Simulation summary

| Formula | Space group | Functional | Result | experiment |
|---|---|---|---|---|
| chalcopyrite MgSiP2 | I-42d | hybrid DFT (HSE06) | theoretical min. direct gap 2.00 eV; theoretical E_gap with SO coupling 2.00 eV | band gap 2.03 eV (chalcopyrite, 298 K, pseudodirect, E perpendicular to c, photoconductivity), band gap 2.34 eV (chalcopyrite, UV-vis-NIR transmittance) |
| Sr5Rh2Ag | I4/mcm | DFT (r2SCAN) | 4d orbital population per Rh atom (occupied states) 9.0; occupied Rh 4d band centre relative to EF -1.58 eV; 4d orbital population per Ag atom (occupied states) 9.9; occupied Ag 4d band centre relative to EF -4.89 eV | - |
| Ba3MnNpS6 | R-3c | r2SCAN+rVV10 | net magnetization 0.00 Bohr magnetons per atom | - |
| Mg2TeS4 | Fdd2 | DFT (r2SCAN) | electron DOS effective mass 0.71 m_e; conduction band effective density of states Nc at 300 K 1.5e+19 cm⁻³; gap to the next-higher conduction band 0.17 eV; mh* 1.0 m_e; density of states effective mass of holes 1.5 m_e; effective DOS Nv (T = 300 K) 4.7e+19 cm⁻³ | - |
| C8H18S2Te | C2/c | r2SCAN+rVV10 | 2p orbital population per C atom (occupied states) 3.3; occupied C 2p band center relative to the valence band maximum -4.85 eV; 1s orbital population per H atom (occupied states) 0.6; occupied H 1s band center relative to the valence band maximum -4.54 eV; 5s orbital population per Te atom (occupied states) 1.9; occupied Te 5s band center relative to the valence band maximum -10.11 eV | - |
| C13H17NO4 | P-1 | r2SCAN with spin–orbit coupling | spin splitting ΔEVB 0.00 meV; VB spin-splitting coefficient α 0.00 eV Å; conduction-band spin splitting 0.00 meV; CB spin-splitting coefficient α 0.00 eV Å | - |
| NiCu3 | I4/mmm | DFT (r2SCAN) | N(EF) 0.41 per eV per atom | - |
| CaRhAlSi2 | I-4m2 | DFT (r2SCAN) | imaginary dielectric function ε2 (interband only) at 3 eV 13; imaginary dielectric function ε2 (interband only) at 5 eV 8.5 | - |